Calculated properties

Compound & Space group & Case & Method & Calculated bandgap energy [eV] & measured \\
\hline
CsRbAg2SSe & Amm2 & - & HSEsol & 2.54 & - \\
TiFe2Si & Fm-3m & - & SCAN & 0.93 & TiFe2Si (full Heusler L2_1, Fm-3m): band gap = 0.4 eV (film, 300 K, optical absorption) \\
MgCu2Zn3O6 & P31m & - & PBEsol+DMFT & 3.21 & - \\
COS & R3m, No. 160 & - & DD-PBE0 & 8.53 & - \\
Co$_2$Fe$_5$ & C2/m, No. 12 & -1.5% uniaxial strain along [010] & PBEsol & 0.00 & - \\
Nb$_4$O$_5$ & P4$_2$/nmc, No. 137 & - & vdW-DF-cx & 0.00 & - \\
Sn$_2$Nb & Fddd, No. 70 & at 4 GPa & r2SCAN & 0.00 & Sn2Nb (Fddd) at ambient pressure: band gap = 0 eV (a metal, no gap) \\
ZrAg$_2$Cs$_2$Se$_4$ & C2, No. 5 & - & HLE17 & 0.32 & - \\
ErZrCo2 & Fm-3m & - & OFR2 & 0.00 & - \\
NbTaMn & P3m1, No. 156 & on the lattice of TiTaNb & MS1 & 0.00 & - \\
hexagonal Al$_4$SiC$_4$ & - & at 4.5 GPa & B1WC & 2.05 & Al4SiC4 (hexagonal wurtzite-type Al4SiC4, P63mc) at ambient pressure: band gap = 2.5 eV (phase modulated spectroscopic ellipsometry) \\
C$_5$N$_4$ & R3c, No. 161 & - & HLE17 & 6.50 & - \\